Calculated properties

formula	symmetry	case	method	remark	result	experimental value
ScMo2N3	P63/mmc	-	DFT-r2SCAN	-	D_calc 7.49 g/cm³; decomposition energy ΔE_d (compound minus competing phases) 204 meV atom⁻¹; cohesive energy 5.83 eV per atom; DOS at E_F 0.34 per eV per atom	-
beta-Ta3Ge(110) surface	-	-	DFT-r2SCAN	-	work function 3.74 eV	-
LiBiO2	P4mm, tetragonal	-	r2SCAN+rVV10	-	D_calc 7.34 g/cm³; decomposition energy ΔE_d (compound minus competing phases) 83 meV atom⁻¹; cohesive energy 4.00 eV per atom	-
Ca2RhSi	Pmc21, orthorhombic	-	DFT-r2SCAN	-	D_calc 3.82 g/cm³; decomposition energy ΔE_d (compound minus competing phases) 21 meV atom⁻¹; cohesive energy 4.25 eV per atom; DOS at E_F 0.35 per eV per atom	-
NiBBi	P-1, triclinic	-	r2SCAN+rVV10	-	enthalpy of formation -0.08 eV per atom	-
YAuRu2O6	P-3, trigonal	-	DFT-r2SCAN	-	average volume per atom 12.9 Å3/atom	-
Ni3PdP2	P-62m	-	DFT-r2SCAN	-	average volume per atom 11.7 Å3/atom	-
Sc2SiSe5	Fddd, orthorhombic	-	r2SCAN+rVV10	-	average volume per atom 24.4 Å3/atom	-
Hf7Ta7O12H10(001) surface	P-4m2, tetragonal	-	r2SCAN+rVV10	-	γ_surf 1.83 J/m2	-
Ga3AlO3	C2/m	-	PET-MAD, harmonic, on a structure that the potential relaxed and DFT didn't	-	wavenumber of the lowest-lying q = 0 optical phonon computed with an ML potential (negative for an unstable mode) 15 cm⁻¹; MLIP highest zone-center phonon frequency without the non-analytical correction 848 cm⁻¹; lowest cell-doubling zone-boundary phonon frequency (MLIP, imaginary modes shown as negative) -27 cm⁻¹; largest imaginary phonon frequency from a machine-learning potential (given as negative, 0 if none) -60 cm⁻¹; maximum phonon frequency (machine-learning potential) 848 cm⁻¹	-
VO	C2/m, monoclinic	-	DFT-r2SCAN	-	average volume per atom 10.2 Å3/atom	VO (Fm-3m): volume 8.74 Å³/atom (diffraction)
LiCu5Al6Te12	C2, monoclinic	-	HSE06, with r2SCAN's spin-orbit correction	-	calculated band gap E_g in the photovoltaic cell 2.18 eV	-
FePd2	Cmcm, orthorhombic	spin-paired calculation	DFT-r2SCAN	-	average volume per atom 13.4 Å3/atom	-
Cu2TaIr3S8(001) surface	I-42m, tetragonal	-	DFT-r2SCAN	-	γ_surf 0.85 J/m2	-
BiSc2O5	P1, triclinic	-	r2SCAN+rVV10	-	D_calc 6.15 g/cm³; decomposition energy ΔE_d (compound minus competing phases) 73 meV atom⁻¹; cohesive energy 5.97 eV per atom	-
MnFeF5	P21/c, monoclinic	-	r2SCAN+U	-	bulk elastic modulus 68 GPa	-
HoFeC2	Amm2, orthorhombic	-	DFT-r2SCAN	4f moments left out	max. atomic moment 1.65 μB; magnetization 0.00 T; unsigned degree of spin polarisation at E_F 0.00 %; energy by which FM order is favored over the best competing order -11 meV per magnetic atom	-
MoRu2Cu	Cmcm, orthorhombic	-	DFT-r2SCAN	the magnetic order is undecided	magnetization M 0.14 μB per atom	-
Zn2TiTe4	P21/m, monoclinic	-	r2SCAN+rVV10	-	magnetization M 0.00 μB per atom	-
LaMnSi	P4/nmm, tetragonal	-	DFT-r2SCAN	-	average volume per atom 22.2 Å3/atom	-
AlPO4	Cmcm	-	DFT-r2SCAN	-	bulk elastic modulus 89 GPa	bulk modulus 118 GPa
SrIrO4	Pbcm	-	DFT-r2SCAN	-	magnetization M 0.00 μB per atom	-
VPdGe	Pnma	double counting: fixed, bands: pbesol, kelvin: 600	PBEsol+DMFT at 600 K with a fixed double counting	-	share of the density of states projected onto magnetic ions at the poorer gap edge in dynamical mean-field theory (0 if there is no gap or a wide band sets it) 0.00 %	-
SrInRuO5	P-1, triclinic	-	DFT-r2SCAN	-	max. atomic moment 1.49 μB; magnetization 0.00 T; energy by which FM order is favored over the best competing order -43 meV per magnetic atom	-
CoNiSi4	P4/mmm, tetragonal	-	r2SCAN+DMFT at 600 K with a fixed double counting, paramagnetic	-	paramagnetic DMFT band gap 0.0 eV; DMFT mass enhancement 1/Z 1.10; maximum root-mean-square z component of the instantaneous local moment in DMFT 1.24 μB; largest screened local moment along one axis from paramagnetic DMFT 0.00 μB	-
Y2Ti2O7	P21, monoclinic	-	DFT-HSE06	-	calculated direct band gap 4.73 eV	-
Mg3MnV2O6	P2/m, monoclinic	-	r2SCAN+U	-	max. atomic moment 4.19 μB; magnetization 0.00 T; energy by which FM order is favored over the best competing order -171.2 meV per magnetic atom	-
CsRb2Au3Bi2	R-3m	-	DFT-HSE06	-	calculated direct band gap 1.57 eV; calculated E_g (with SOC) 1.27 eV	-
TaSbS4	C2/m, monoclinic	-	r2SCAN+rVV10	-	average volume per atom 22.8 Å3/atom	-
Ag3InGeO5	C2/m, monoclinic	-	DFT-r2SCAN	-	D_calc 7.27 g/cm³; decomposition energy ΔE_d (compound minus competing phases) 36 meV atom⁻¹; cohesive energy 3.97 eV per atom; DOS at E_F 0.03 per eV per atom	-
Ti2VGa(310) surface	F-43m, cubic	-	DFT-r2SCAN	-	γ_surf 1.87 J/m2	-
Ni6Ir	C2/m, monoclinic	-	DFT-r2SCAN	-	average volume per atom 11.2 Å3/atom	-